formula; space group; theory; result; expt.
Ba3WO6; I4/m; HSE; theoretical energy gap 4.16 eV; -
ReClF4; Cm, no. 8; r²SCAN+rVV10; "mass density 5.01 g/cm3; ΔE vs. competing phases 56 meV atom⁻¹; atomization energy per atom 4.12 eV/atom"; -
IrTiLiO4; Imma, no. 74; r²SCAN; volume per atom 10.6 Å^3/atom; -
BiCaO2Br; I4mm, no. 107; optB86b-vdW; ΔEf -2.06 eV/atom; -
MgCu2Ga; Fm-3m; GGA-PBE; "G 33.1 GPa; elastic modulus (E) 89 GPa"; -
GaRhCoMn; F-43m, no. 216; r²SCAN; "maximum on-site magnetic moment 3.59 Bohr magnetons; magnetization 0.00 T; modulus of the electron spin polarization P(EF) 0.0 %; energy by which FM order is favored over the best competing order -21 meV per magnetic atom"; GaRhCoMn (alloy, Fm-3m): saturation moment per atom = 0.8475 μB (5 K, SQUID magnetometry)
α-Mg3Bi2; P-3m1; GGA-PBE; net spin moment 0.00 μB/atom; -
PbInTi8; P4/m, no. 83; r²SCAN; bulk modulus 109 GPa; -